{"compound": "1T-Te2Ti", "space_group": "#164", "system": "under uniaxial strain of +0.5% in the [11-20] direction", "method": "r²SCAN+D3(BJ)", "volume per atom [Å^3/atom]": 27.1, "expt.": "unstrained Te2Ti (P-3m1): volume = 26.76 Å³/atom (diffraction)"}
{"compound": "Cd2S7Zn5", "space_group": "#160", "method": "HSE06", "calculated minimum direct band gap [eV]": 2.642}
{"compound": "Zn2P2O7", "space_group": "P21/c", "method": "r2SCAN", "mh* (harmonic average over directions) [m_0]": 1.421}
{"compound": "CaMnO2", "space_group": "P4/mmm", "method": "r2SCAN", "remark": "not the ground state", "reflectance at 589 nm [%]": 14.21, "refractive index at 589 nm": 1.798, "k at 589 nm": 0.745, "refractive index at 193 nm": 1.721, "k at 193 nm": 0.864}